Computed values

According to AM05, CoPt6Sn in P4/mmm (+2% biaxial strain in the (001) plane) has a density of states within about 0.2 eV of the Fermi level of 1.192 states/eV per atom, a spin polarisation near the Fermi level of -43.78 %, a largest spin moment on one atom of 2.246 μB, an energy relative to the unstrained cell of 8.757 meV/atom and a mean in-plane stress, positive in tension of 4.572 GPa. At the DFT (r2SCAN) level, Ti5Mo4Co in P4/mmm shows a lattice constant a of 3.113 Å, a lattice constant c of 15.71 Å, a density of 7.438 g/cm³ and a mean distance to the nearest neighbour of 2.692 Å. According to MACE-MPA-0 (machine-learned potential), RuPtRhAl in F-43m has an elastic constant C11 of 213.9 GPa, an elastic constant C12 of 230.3 GPa and an elastic constant C44 of 60.37 GPa. According to r²SCAN+D4, Kr (krypton) in Fm-3m (remark: doubtful: it includes the strain energy of another functional's geometry) has an energy relative to the hcp structure of -1.60 meV/atom. According to DD-r²SCANH, C3H12AlN in R3m has a computed smallest direct gap of 9.107 eV. According to DFT (r2SCAN), AgCuAlInS4 in I-4 has an elastic constant C33 of 91.23 GPa, an elastic constant C44 of 32.22 GPa, a Poisson's ratio (Hill average) of 0.352, a longitudinal speed of sound in a polycrystal of 4.961 km/s, a transverse speed of sound in a polycrystal of 2.372 km/s and an elastic Debye temperature of 287.3 K. At the DFT (r2SCAN) level, NiAuIn in Imma (+1.6% uniaxial strain along [010]) shows a longest distance from Au to its first shell of neighbours of 3.376 Å and a mean transverse strain of -0.539 %. At the rVV10 level, Nb2Pt2Se5Te3 in P3m1 (remark: without LO-TO splitting) shows a highest zone-center phonon frequency of 251 cm⁻¹. According to rVV10, C2Cl4N3P in Cmcm (at 0.5 GPa) (remark: doubtful) has a mean electron effective mass of 3.28 electron masses. At the r²SCAN+D3(BJ) level, C18H10Se4 in P-1 shows a lowest optical phonon at the zone centre (negative if imaginary) of 34.91 cm⁻¹. At the DFT (LDA) level, BaAg2GeSi in I4mm shows a density of states within about 0.2 eV of the Fermi level of 0.363 states/eV per atom. At the LAK level, Ru3Ni2Al5 in P2/m shows a density of states within about 0.2 eV of the Fermi level of 0.193 states/eV per atom. At the DFT (PBEsol) level, Bi3SbV4O16 in P2 (+1.6% biaxial strain in the (100) plane, other dimensions held) shows an energy relative to the unstrained cell of 2.881 meV/atom and a mean in-plane stress, positive in tension of 2.559 GPa. According to DFT (PBEsol), hcp nickel (+2.25% shear strain between [0001] and [1-100]) has a net magnetic moment of 0.67 μB per atom. In experiments on unstrained Ni (Fm-3m), the saturation moment per atom is 0.616 μB (near 0 K). At the DFT (PBEsol) level, KNaBa2Br6 in R3 shows a mean electron effective mass of 0.37 electron masses. According to r²SCAN+rVV10, VMo2TaSe8 in P3m1 has a density of 6.905 g/cm³, a mean distance to the nearest neighbour of 2.540 Å, a lattice constant a of 3.357 Å, a lattice constant c of 26.01 Å and a mean distance from the Se site to its 3 nearest neighbours of 2.540 Å. According to HSE03, CrVO4-type PVO4 in Cmcm (spins parallel) has a net magnetic moment of 0.33 μB per atom. At the CHGNet 0.3.0 (machine-learned potential) level, N-niobium(V) oxide (+2% biaxial strain in the (001) plane) shows a volume of 15.2 Å³ per atom. Experimentally, unstrained Nb2O5 (C2/c) has a volume of 11.91 Å³/atom (diffraction). At the r²SCAN+D4 level, Yb4Sb2O in I4/mmm shows a mean electron effective mass of 0.17 electron masses. According to DFT (PBEsol), Ru8Al in I4/mmm has a volume of 13.6 Å³ per atom. According to DFT (r2SCAN), LaBiO3 in P-3m1 has a mean electron effective mass of 0.86 electron masses. According to DFT (r2SCAN), ordered Sn0.5Ge0.25Si0.25 in R3m has a computed band gap of 0.00 eV. According to hybrid DFT (HSE06), TiWNi2Al4 in Pmm2 has a formation energy of -0.30 eV per atom. At the BLYP level, Y2Ir2Co in Immm (at 10 GPa) shows a computed band gap of 0.00 eV.